formula, space group, case, method, remark, result, experimental value
Ni3Pt, P6_3/mmc, -, HSE06, -, calculated electronic band gap 0.00 eV, -
Cd5HgS3Te3, Cm, -, PBEsol, -, formation energy from the elements -0.41 eV atom⁻¹, -
NiPt7, Fm-3m, -, PBEsol+SOC, -, total magnetic moment per atom 0.16 μB per atom, -
ordered Mg0.5Zn1.5CuO3, P31m, -, MACE-MPA-0 (machine-learned potential), -, stiffness matrix element C44 22.68 GPa; Poisson's ratio (Hill) 0.403; aggregate compressional wave velocity VP 5.580 km/s; vt (polycrystal) 2.245 km/s; Debye characteristic temperature from elastic data 328.8 K, -
N2Se2Sr5, C2/m, at a pressure of 2 GPa, HSE06, -, average volume per atom 25.4 A^3/atom, -
enargite-type Cu3PSe4, -, +3% strain applied along the [100] axis, HSE06, doubtful: the result may owe much to the strain of another method's geometry, calculated electronic band gap 1.09 eV, unstrained Cu3PSe4 (Pmn21): band gap 1.35 eV (optical band gap)
C5Si2Ta2Ti, P3m1, "ordering with P3m1 symmetry, 10% of pairs unlike", PET-OMAD-S (machine-learned potential), -, formation energy from the elements -0.04 eV atom⁻¹, -
Al4Fe3Mn2, P-3m1, at a pressure of 12 GPa, mBEEF, "doubtful: the cells may be in different spin or electronic states, so their differences needn't come from the stated change", total magnetic moment per atom 0.91 μB per atom, -
Co2NiGa3, P4/mmm, -0.5% biaxial strain in the (001) plane, OFR2, -, average volume per atom 11.5 A^3/atom, -
C8H6I4, P-1, at a pressure of 4.5 GPa, rVV10, -, lowest optical phonon frequency at Γ (imaginary shown as negative) 36.46 1/cm, -
Cu2O3Sr, Pmmn, at a pressure of 20 GPa, PBEsol, -, unit-cell edge length a 3.818 Å; b 11.26 Å; cell parameter along the c axis 3.097 Å; density 6.554 g/cm³; average distance from each atom to its closest neighbor 1.950 Å; shortest Sr–X distance (X in the first shell) 2.456 Å, -
triclinic CuO4W, -, "[001] axis strained by +3%, remaining dimensions unchanged", SOGGA, -, density of states N(E) averaged over approximately EF ± 0.4 eV 0.393 states/eV per atom; strain-induced change in total energy 3.929 meV per atom; σ_uniaxial (tensile > 0) 4.194 GPa, -
ordered Mg0.25Cd0.75Se0.5Te0.5, P3m1, -, r2SCAN, -, average volume per atom 31.6 A^3/atom, -
Hf4MnTa4Ti7, P-43m, using the Hf4Ta4MnRu7 cell parameters, PBEsol, -, density of states N(E) averaged over approximately EF ± 0.4 eV 1.497 states/eV per atom, -
BaCaMnO4, I4mm, +0.5% uniaxial strain along [001], HSE06, -, total magnetic moment per atom 0.00 μB per atom, -
GeMn2SiY, I4mm, -, r2SCAN, doubtful, average volume per atom 16.4 A^3/atom, -